Computed values

hybrid DFT (HSE06) gives LiMgVO4 (space group Cmcm) a calculated band-gap energy of 5.04 eV. When it is measured, the band gap is 3.43 eV (powder, UV-Vis diffuse reflectance).
AMSET (on r²SCAN's bands) gives orthorhombic BaAg$_{2}$SnS$_{4}$ (space group I222, orthorhombic) an electron mobility in the photodiode of 47.3 cm²/(V s) and a photodiode hole mobility μ$_{h}$ of 26.1 cm²/(V s).
DFT (LDA) predicts that pilsenite (Bi$_{4}$Te$_{3}$) has a bulk modulus of 45 GPa.
DFT (r2SCAN) predicts that monoclinic Cu$_{2}$ZnIn$_{2}$S$_{5}$ (space group Cm, monoclinic) has a theoretical density of 4.63 g/cc, a signed distance to the hull of all other phases (positive above) of 12 meV/atom and an atomisation energy per atom of 3.58 eV atom⁻¹.